DFT results

chalcopyrite magnesium germanium diarsenide
functional: r²SCAN+rVV10
hydrostatic piezoelectric charge coefficient: 0.0 pC/N
largest shear piezoelectric strain constant: 2.7 pC/N
largest squared coupling factor of the thickness-shear mode: 0.2 %

Hf2NbC3 [Immm]
functional: r2SCAN
formation energy per atom: -0.95 eV per atom

dinickel boride (Ni2B) [I4/mcm], (101) slab, no spin
functional: r2SCAN
surface energy σ: 2.51 J/m2

NbPd5Ag2 [I4/mmm]
functional: r2SCAN
shear modulus: 60 GPa
tensile modulus: 160 GPa

ThSi2-type yttrium disilicide [I4_1/amd]
functional: r2SCAN
net magnetic moment μ: 0.00 μB per atom

Na4Fe(P3O9)2·2H2O [P-1]
functional: r²SCAN+U
phonon mean free path at 50% cumulative lattice thermal conductivity at 300 K (BTE, r2SCAN+U): 8.4 nm
Γ_4ph/Γ_total of heat-carrying phonons at 300 K (r2SCAN+U, BTE): 19.0 %

La3ZnSi3 [Cmcm], (011) surface
functional: r2SCAN
surface energy σ: 0.89 J/m2

TlBS3 [P2_1/c]
functional: r2SCAN
atomic volume: 22.1 Å3/atom
experimental value: volume = 21.44 Å³/atom (diffraction)

Ni7Al [I4/mmm]
functional: PBEsol
largest site-resolved magnetic moment: 0.49 μ_B
saturation magnetization: 0.36 T
abs(P(EF)): 77 %
FM stabilisation energy against the most favourable competing order: 15 meV per magnetic atom

Cd3TeSe2 [Fdd2]
functional: AMSET (on r²SCAN's bands)
electron mobility (μe) in the PD: 586.4 cm² V⁻¹ s⁻¹
hole mobility in the photodiode: 30.4 cm² V⁻¹ s⁻¹

MnTi2S6 [P-31m]
functional: r2SCAN
theoretical density: 3.15 g/cm3
formation energy with respect to competing phases: 20 meV/atom
cohesive energy per atom: 4.61 eV per atom

ordered Hg0.25Zn0.75Te [Pmn2_1]
functional: r²SCAN+rVV10
ε(0): 11.9

ordered Mg1.5Zn0.5Ni [Fd-3m]
functional: r2SCAN
shear modulus: 41 GPa
tensile modulus: 105 GPa

ordered Hf0.8Zr0.2C [I4/m]
functional: Meep, on r²SCAN
extinction ratio of the wire grid at 365 nm: 22.1 dB
transmittance of the wire-grid polariser at a wavelength of 365 nm: 66 %

Mg4V2O9 [P-3c1]
functional: HSE06
highest principal lattice thermal conductivity at 300 K from the Peierls–Boltzmann equation with the HSE06 hybrid functional: 5.42 W/m·K

Li6Sr5 [Cmmm]
functional: r2SCAN
formation energy per atom: 0.03 eV per atom

Ti5Si4 [P4_12_12]
functional: r2SCAN
intermediate principal plasma energy normalized to the largest: 1
flat-surface solar absorptance: 47 %
visible light transmittance of a film 10 nm thick: 25 %
−Re(ε)/Im(ε) at a wavelength of 633 nm: 0.00
power reflection coefficient at 633 nm: 51 %
polarization contrast in reflectance at 633 nm: 3 points

CaTiGeO5 [C2/c]
functional: HSE06
calculated Eg: 4.52 eV

K2NiF4-type Ba2ZrO4
functional: r2SCAN
net magnetic moment μ: 0.00 μB per atom

TiVN [P4/nmm]
functional: r2SCAN
resistivity ρ at 300 K: 16.0 μΩ·cm

Tl2MnCl4 [I4/mmm]
functional: r²SCAN+rVV10
atomic volume: 27.4 Å3/atom

rubidium ozonide (RbO3) [P2_1/c]
functional: r²SCAN+U
formation energy per atom: -0.78 eV per atom

Sr2Ag3Al [Cm]
functional: anisotropic Eliashberg theory in r²SCAN
Tc (anisotropic Eliashberg, r2SCAN): 0.2 K

zinc telluride (ZnTe)
functional: PBEsol, for one domain at 0 K
absolute c-axis piezoelectric strain coefficient d33: 0.0 pC/N

Pb2CoWO6 [C2/m]
functional: r²SCAN+U
remark: without LO-TO splitting
highest optical phonon frequency at Γ: 813 cm^-1

antifluorite dipotassium monoxide [Fm-3m]
functional: r²SCAN+rVV10
atomic volume: 21.1 Å3/atom
experimental value: volume = 22.22 Å³/atom (diffraction)

Hf2Cr2C3 [C2/m]
functional: r²SCAN, at 300 K with vibrations
V(300 K) from r2SCAN with phonon contributions: 11.91 Å3/atom

FePd8 [I4/mmm]
functional: phonons alone in PBEsol, with the spins held in order, at 300 K
phonon-limited electron mean free path at 300 K: 26.3 nm
ρph(300 K): 6.04 μΩ·cm

AgIn2PSe2 [I-4m2]
functional: Boltzmann equation in r²SCAN+rVV10
highest-to-lowest directional ratio of lattice thermal conductivity κl at 300 K obtained by solving the BTE with r2SCAN force constants: 2.71
κ_lat along the lowest-conductivity axis (T = 300 K, BTE, r²SCAN): 0.57 W/m·K
mean fractional phonon linewidth ⟨Γ/ω⟩ at T = 300 K from vdW-corrected r²SCAN: 4.9 %
κl,avg (300 K, phonon BTE, r2SCAN): 1.21 W/m·K

Pt3GaB [R32], (02-21) surface
functional: r2SCAN
surface energy σ: 1.32 J/m2

ZnAl2GeN4 [I-42m]
functional: derived from AMSET without the carriers' screening of phonons (r²SCAN's bands fitted to HSE06's, with spin-orbit coupling), and from the phonons' Boltzmann equation (r²SCAN)
ZT at optimal n-type doping (T = 300 K, calculated κL): 0.002

Zr10NiSnSb4 (210) surface [I422], no spin
functional: r2SCAN
WF: 3.79 eV